First-principles data

Formula & Symmetry & Case & Functional & Calculated band gap [eV] & lab value \\
\hline
RbKCa2P2 & P4mm, tetragonal & - & DD-RSH-CAM & 2.54 & - \\
Ti2Zr3WC3 & P3m1, trigonal & keeping the Ti2Ta3WC3 lattice & HSE12s+SOC & 0.00 & - \\
CsKSb2O4 & C2 & - & r2SCANh & 3.34 & - \\
ordered Hf0.5Ti0.5Ru & Fm-3m, cubic & biaxially strained by +2.4% in the (001) plane & rSCAN & 0.00 & - \\
Ag2CdSiS4 & Pmn21 & -1.2% biaxial strain in the (010) plane & r²SCAN & 1.53 & unstrained Ag2CdSiS4 (Pmn21): band gap = 2.56 eV (powder, diffuse reflectance) \\
BaPdAgIn & R3m, rhombohedral & - & WC & 0.00 & - \\
W3MoS7O & Pm, monoclinic & - & HLE17 & 0.73 & - \\
NaCa3Zn2 & P4mm & - & PBEsol+U+SOC & 0.00 & - \\